Calculated properties

r²SCAN gives ScAlO3 (R3c, #161) a maximum electromechanical coupling coefficient k_t² of 14.9 %, a d33,max of 10.1 pC/N, a maximum longitudinal piezoelectric stress coefficient of 2.56 C m⁻², a maximum effective transverse piezoelectric coefficient e31,f of 0.63 C m⁻², a maximum longitudinal piezoelectric voltage coefficient of 60.3 mV m/N and a largest ratio of the squared effective piezoelectric coefficient e31,f to the absolute permittivity of 2.9 GPa.

r2SCAN+U gives Rb4Cu2HgO4 (P21/c) a net magnetization of 0.00 μB/atom.

r2SCAN+rVV10 predicts that ZnIn6SiAs2Se9 (P3m1) has a net magnetization of 0.00 μB/atom.

r2SCAN+U gives Hg3NiO5 (C2/c, #15) a ρ of 9.34 g/cm3 and an energy relative to competing phases of 163 meV per atom.

r²SCAN gives Na3Ti4O8 (R-3m) a volume per atom of 11.3 Å^3/atom.

r²SCAN predicts that NaFeH3 (Pm-3m, #221) has a volume per atom of 7.6 Å^3/atom.

HSE06 gives double perovskite Bi2FeCrO6 a calculated direct band gap of 2.78 eV and a ρ of 8.44 g/cm3. In experiments on Bi2FeCrO6 (alloy, R3c), the band gap is 2.7 eV (film, optical transmission).

Boltzmann equation in PET-MAD, on a structure that the potential relaxed and DFT didn't predicts that LiCo4GaO8 (F-43m, #216) (temperature: 300) has a fractional contribution of the wave-like channel to κph at T = 300 K from the BTE using a machine-learning potential (MLP) of 0.64 %, a τ_4ph⁻¹/τ_tot⁻¹ for heat-carrying phonons at T = 300 K (machine-learned potential, Boltzmann equation) of 2.0 %, a Λ at κ_cum/κL = 0.5 (MLP-based phonon BTE, 300 K) of 233.7 nm, an aa component of the lattice thermal conductivity tensor at 300 K (phonon Boltzmann equation, ML interatomic potential) of 78.38 W/mK, a lattice thermal conductivity along the b axis at 300 K from the Boltzmann transport equation with a machine-learning potential of 78.38 W/mK and a c-axis lattice thermal conductivity at 300 K from the Boltzmann transport equation with a machine-learned potential of 78.38 W/mK.

an optimally tuned hybrid (PBE-based) gives PtGeS (Pca21) an optimally tuned short-range exact-exchange fraction of 17.7 % and a WF spread Ω for the orbital used to tune the hybrid of 4.82 Å².

r²SCAN predicts that Ti2O2N (C2/c, #15) has a polarised reflectance contrast ΔR at 555 nm of 17 points.

r2SCAN+rVV10 gives Ba2SnO2S2 (I4/mmm) a formation energy per atom of -2.24 eV atom⁻¹.

r²SCAN gives Ba2CdAs2 (Pm) a formation energy per atom of -1.12 eV atom⁻¹.

Boltzmann equation in r2SCAN+U gives Ni9O10 (P-1, #2) a mean phonon Γ/ω at 300 K (r2SCAN+U BTE) of 1.40 %.

r2SCAN+U predicts that FeOBr (Pmmn) has a K0 of 31 GPa.

r²SCAN gives CsAlO2 (Fd-3m) a volume per atom of 16.8 Å^3/atom. Measurements on it find a volume of 16.60 Å³/atom (diffraction).

HSE06 predicts that GeSe2 (I-42d, #122) has a calculated VBM–CBM gap of 2.65 eV. Experimentally, GeSe2 (amorphous) has an optical gap of 2.24 eV (298 K, approximate).

Boltzmann equation in PET-MAD, on a structure that the potential relaxed and DFT didn't gives VRuP (F-43m, #216) (temperature: 300) a Tr(κL)/3 at 300 K (BTE, ML interatomic potential) of 48.94 W/mK, a largest principal value of the lattice thermal conductivity tensor at 300 K (machine learning interatomic potential, phonon BTE) of 48.94 W/mK, a LTC in the most thermally resistive direction at 300 K from the phonon Boltzmann equation with MLIP force constants of 48.94 W/mK, a κph anisotropy ratio (max/min, 300 K, MLFF + BTE) of 1.00, an isotropic average of κl at 300 K in the absence of isotopic disorder (MLFF-based Boltzmann transport calculation) of 53.16 W/mK and a mean frequency-normalised phonon linewidth at 300 K from MLIP-based Boltzmann transport of 0.20 %.

r²SCAN gives Pb8NiSi6O21 (R-3c, #167) a formation energy per atom of -2.19 eV atom⁻¹.

r2SCAN+rVV10 predicts that CsKSn2Sb2 (P3m1) has a G of 15 GPa and a Young modulus of 38 GPa.

r²SCAN predicts that KNiF5 (Pna2_1, #33) (temperature: 300) has a r2SCAN-BTE phonon thermal conductivity at 300 K, maximised over all directions of 0.66 W/mK, an isotropic average of the lattice thermal conductivity tensor at 300 K without isotopic disorder (phonon Boltzmann equation, r2SCAN meta-GGA) of 0.52 W/mK, a four-phonon scattering fraction for heat-carrying modes at 300 K from the Boltzmann transport equation with r2SCAN of 28.0 %, a MFP below which phonons contribute 50% of κ_lat at 300 K (r²SCAN, BTE) of 2.5 nm, an a-axis lattice thermal conductivity at 300 K (r2SCAN, phonon BTE) of 0.42 W/mK and a κL along b at 300 K (r2SCAN, phonon BTE) of 0.49 W/mK.

r2SCAN+DMFT at 600 K with a fixed double counting predicts that Mg2Fe3Si3N8 (C2, #5) (double counting: fixed, bands: r2scan, kelvin: 600) has a relative change in resistivity for a tenfold reduction in the assumed scattering rate of 19 %, a DMFT power factor in the paramagnetic state at 600 K of 0.0 μW/(cm K²) and a κe(600 K) from paramagnetic DMFT of 0.9 W/mK.

r²SCAN predicts that the (210) facet of HgSb2 (Pna2_1, #33) has a γ_surf of 0.28 J/m2.

phonons at Γ and the response to a field (r2SCAN+rVV10) predicts that CaSnN2 (R-3m, #166) (temperature: 300, carriers: electrons, doping: 19) has a static permittivity entered in the AMSET transport calculation of 20.3 and an effective polar optical phonon energy ħω_po of 75 meV.

r²SCAN gives PtAg (P-6m2, #187) a formation energy per atom of -0.07 eV atom⁻¹.

r²SCAN gives half-Heusler HfPdSn a K0 of 135 GPa.

PBEsol+DMFT at 600 K with a fixed double counting predicts that V2Fe4GeSi (R-3m, #166) (double counting: fixed, bands: pbesol, kelvin: 600) (remark: with mostly assumed scattering) has a DMFT power factor in the paramagnetic state at 600 K of 10.1 μW/(cm K²) and a κe(600 K) from paramagnetic DMFT of 9.8 W/mK.

an independent-particle absorption spectrum (r2SCAN, shifted to HSE06's gap) predicts that CoOs2As6 (P-1, #2) (gap: HSE06, wavelength: 248, thickness: 500) has a calculated blueshift of the optical absorption onset from the electronic band gap of 0.29 eV, a refractive index at a wavelength of 248 nm of 3.33 and a Δn at 248 nm of 0.500.

rev-vdW-DF2 predicts that Li3(O2)F (R-3c, #167) has a net magnetization of 0.00 μB/atom.

r²SCAN gives full-Heusler Fe2TiGe (Fm-3m, #225) a G of 149 GPa and a Young modulus of 369 GPa.

r²SCAN gives the (30-31) surface of BaCo2Al9 (P6/mmm) (no spin) a γ_surf of 1.45 J/m2.

r²SCAN predicts that LaOS (Cmce, #64) has a volume per atom of 19.6 Å^3/atom. In experiments on LaOS (Cmce), the volume is 19.43 Å³/atom (diffraction).

phonons alone in r2SCAN, at 300 K predicts that La2MgSi2S2 (R-3m, #166) (spin-orbit: if heavy) has a ρph(300 K) from r2SCAN with any SOC correction of 27.51 uOhm cm and a conduction-electron mean free path at 300 K calculated with r2SCAN plus any correction for spin-orbit interaction of 10.6 nm.